Simulation summary

At the HSE06, with r2SCAN's spin-orbit correction level, tetragonal Ga3In2Cu3P2S6 (I-42m, #121) shows a calculated cell absorber Eg of 1.75 eV.
According to HSE06, with r2SCAN's spin-orbit correction, orthorhombic silicon monotelluride (Cmc21, #36) has a calculated cell absorber Eg of 0.93 eV. In experiments on SiTe (amorphous), the optical gap is 1.24 eV (mobility edge to mobility edge transition, pump-probe reflectivity).
According to HSE06, with r2SCAN's spin-orbit correction, tetragonal SnAl2CdAs4 (I-4, #82) has a calculated cell absorber Eg of 1.12 eV.
According to HSE06, with r2SCAN's spin-orbit correction, triclinic SbI2Cl (P-1, #2) (light: 405, lifetime: 1, gap: HSE06, bands: semilocal) has a calculated cell absorber Eg of 2.61 eV.
According to HSE06, with r2SCAN's spin-orbit correction, chalcopyrite magnesium silicon arsenide (light: lamp, lifetime: 1, gap: HSE06, bands: semilocal) has a calculated cell absorber Eg of 1.78 eV. In experiments on it, the band gap is 1.83 eV.
According to HSE06, with r2SCAN's spin-orbit correction, orthorhombic BiPb2TlO4 (Pmn21, #31) (light: 405, lifetime: 1, gap: HSE06, bands: semilocal) has a calculated cell absorber Eg of 2.71 eV.
At the HSE06, with r2SCAN's spin-orbit correction level, monoclinic GaIn2Te4Br (C2, #5) (light: sun, lifetime: 1, gap: HSE06, bands: semilocal) shows a calculated cell absorber Eg of 1.58 eV.
According to HSE06, with r2SCAN's spin-orbit correction, LiInSe2 (Pmc21) has a calculated cell absorber Eg of 2.21 eV. Measurements on LiInSe2 (Pna21) find a band gap of 2.8 eV (295 K, optical absorption).
According to HSE06, with r2SCAN's spin-orbit correction, Mg3Nb6O11 (P-3m1) has a calculated cell absorber Eg of 1.20 eV.
According to HSE06, with r2SCAN's spin-orbit correction, trigonal Na7K2Sb3 (P-3m1, #164) (light: sun, lifetime: 1, gap: HSE06, bands: semilocal) has a calculated cell absorber Eg of 1.19 eV.
According to HSE06, with r2SCAN's spin-orbit correction, rhombohedral CuBiP2Se6 (R-3, #148) has a calculated cell absorber Eg of 1.51 eV. In experiments on CuBiP2Se6 (P-31c), the band gap is 1.2 eV (powder, 295 K, diffuse reflectance).
According to HSE06, with r2SCAN's spin-orbit correction, tetragonal ordered Hg0.25Zn0.75Se (I-42m, #121) (light: lamp, lifetime: 1, gap: HSE06, bands: semilocal) has a calculated cell absorber Eg of 1.56 eV.
According to HSE06, with r2SCAN's spin-orbit correction, InGa3N4 (Cm) has a calculated cell absorber Eg of 2.28 eV. As measured, In0.25Ga0.75N (alloy, wurtzite, P63mc) has a band gap of 2.71 eV (film, spectroscopic ellipsometry).
According to HSE06, with r2SCAN's spin-orbit correction and a shift set by hand, defect chalcopyrite zinc gallium selenide (light: 520, lifetime: 1, gap: HSE06, bands: semilocal, shift: -0.19) (remark: with an input set by hand) has a calculated cell absorber Eg of 2.17 eV. As measured, it has a band gap of 2.2 eV (defect chalcopyrite, 298 K, approximate).
At the HSE06, with r2SCAN's spin-orbit correction level, tetragonal ordered CuIn0.5Ga0.5S2 (I-4, #82) (light: 638, lifetime: 1, gap: HSE06, bands: semilocal) shows a calculated cell absorber Eg of 1.66 eV.